[PET-OMat-S (machine-learned potential)] AuGaAl [No. 166]: cell volume per atom = 19.1 Å3/atom
[PET-MAD-S 1.6 (machine-learned potential)] lithium indium oxide [No. 141], ε_biax = -3.6% in the (001) plane, all other strains zero: frequency of the lowest Γ-point optical mode (negative values denote imaginary frequencies) = 115.8 cm-1
[DFT (PBE)] TiSi3O8 [C2/m] (remark: without LO-TO splitting): highest optical phonon frequency at Γ = 862 cm-1
[PBEsol+D3] Cs2Pb2Cl3Br3 [No. 99] (remark: doubtful: it includes the strain energy of another functional's geometry): relative energy E_rel (reference: Pmmm ordering) = 13.20 meV per atom
[DFT (PBEsol)] Fe2CoPt2 [I4mm] (remark: doubtful): net magnetization = 1.56 μB per atom
[MS2] L12 PdCu3: cell volume per atom = 12.2 Å3/atom; vs expt.: volume 12.56 Å³/atom (diffraction)
[revTPSS] CdSnSb2 [No. 160], ε_biax = -4.5% in the (0001) plane, all other strains zero: calculated electronic band gap = 0.00 eV
[DFT (PBEsol)] Mn3ZnN [No. 221], (001) biaxial strain, ε = -3%: density of states within about 0.2 eV of the Fermi energy = 0.816 states/eV per atom, spin polarization around the Fermi energy = -13.89 %, largest on-site spin moment = 1.198 μ_B, E_strained − E_unstrained = 37.13 meV per atom, average in-plane normal stress (+ tensile, − compressive) = -19.62 GPa; vs expt.: unstrained Mn3ZnN (cubic, Pm-3m): ordered moment 1 μB (for Mn, 4.2 K, Mn II site)